Simulation summary

- B1 aluminum nitride, external pressure of 20 GPa: GLLB-SC calculated smallest valence-to-conduction band gap at the same k-point 9.244 eV [measured: AlN (F-43m): smallest direct gap 5.93 eV (film, spectroscopic ellipsometry)]
- 3R-CuYO2, -1% (11-20) biaxial strain: HSE06 calculated smallest valence-to-conduction band gap at the same k-point 3.996 eV, energy relative to the unstrained structure 2.599 meV atom⁻¹, ⟨σ∥⟩ (tension positive) -2.728 GPa
- Al7P4As3 in R3m: HSE06 calculated smallest valence-to-conduction band gap at the same k-point 3.066 eV
- In4Se3S in R3m, rhombohedral: HSE06+D3(BJ) calculated smallest valence-to-conduction band gap at the same k-point 1.246 eV
- InGa2AlSb4 in R3m: HSE06 calculated smallest valence-to-conduction band gap at the same k-point 0.410 eV
- Al2SSe2 in Imm2: HSE06 calculated smallest valence-to-conduction band gap at the same k-point 3.297 eV
- Al5As3Sb2 in I-4m2, tetragonal: LDA calculated smallest valence-to-conduction band gap at the same k-point 0.897 eV
- GaAuTi in F-43m, cubic, -3.6% (001) biaxial strain, out-of-plane dimension fixed: TPSSh calculated smallest valence-to-conduction band gap at the same k-point 1.242 eV